Task: estimate the r2SCAN meta-GGA result for L12 Au3Pt.
Answer: volume per atom 16.9 A^3/atom

Experimentally, HfGeO4 (I41/a) has a volume of 10.34 Å³/atom (diffraction).
Q: What does r2SCAN meta-GGA give for scheelite-type hafnium germanate?
A: The volume per atom is 10.3 A^3/atom.